* MnAs2O6 (P-31m): revPBE theoretical E_g 0.50 eV
* rock-salt GeS (Fm-3m): DFT (PBEsol) average volume per atom 19.5 Å³ per atom; vs lab value: GeS (Pnma): volume = 20.48 Å³/atom (diffraction)
* Ta2FeB2 (P4/mbm): DFT (PBE) net magnetization 0.34 μB per atom
* TiPtSe4 (P2/m): DFT (PBE) (remark: doubtful) electronic DOS in a window of about ±0.2 eV centered on the Fermi energy 0.253 states/eV per atom
* anatase TiO2 (I4_1/amd), at 4 GPa: DFT (PBE) static dielectric constant 51.8; vs lab value: TiO2 (anatase, I41/amd) at ambient pressure: static permittivity = 31 (298 K, at 1 MHz)
* GaNbC2 (P6_3mc): MACE-MPA-0 (machine-learned potential) (remark: doubtful: it relaxed to a cell whose proportions differ from the given one's by over 8%) average volume per atom 12.9 Å³ per atom
* ordered ZnGe0.5Si0.5N2 (Pc), +1.5% (010) biaxial strain: HSE06@PBE theoretical E_g 3.98 eV
* α-quartz SiO2, +3.6% (0001) biaxial strain: non-SCC DFTB (tight binding) average volume per atom 13.2 Å³ per atom; vs lab value: unstrained SiO2 (P3221): volume = 12.55 Å³/atom (diffraction)
* ordered In0.5Ga0.5S0.25Se0.75 (P3m1), +4.5% (0001) biaxial strain: PET-OMat-S+D3(BJ) (machine-learned potential) strain energy per atom 28.00 meV/atom, mean biaxial stress (tension positive) 3.550 GPa
* TiMoCN (P3m1), -1.2% (10-10) biaxial strain: DFT (PBEsol) electronic DOS in a window of about ±0.2 eV centered on the Fermi energy 0.356 states/eV per atom, strain energy per atom 6.709 meV/atom, mean biaxial stress (tension positive) -8.928 GPa
* LiMgN (Pnma): PBE+D3(BJ) (remark: doubtful; without LO-TO splitting) top zone-centre optical mode 642 cm^-1
* InBiFe2O6 (R3): HSE06 hybrid DFT net magnetization 0.00 μB per atom
* ordered Hg0.5Cd0.5Se0.5Te0.5 (Amm2): PET-OMat-S (machine-learned potential) softest optical mode frequency at q = 0 (negative if unstable) 28.32 cm^-1
* Hf3Si3N8 (Pm), at the lattice parameters of Ge3Si3N8: DFT (PBE) average electron effective mass 0.77 m_0
* Mg3FeSi2O8 (Pmc2_1): RPBE net magnetization 0.29 μB per atom
* BiSbSTe2 (R3m), -2% (0001) biaxial strain: r2SCAN+D4 average electron effective mass 0.20 m_0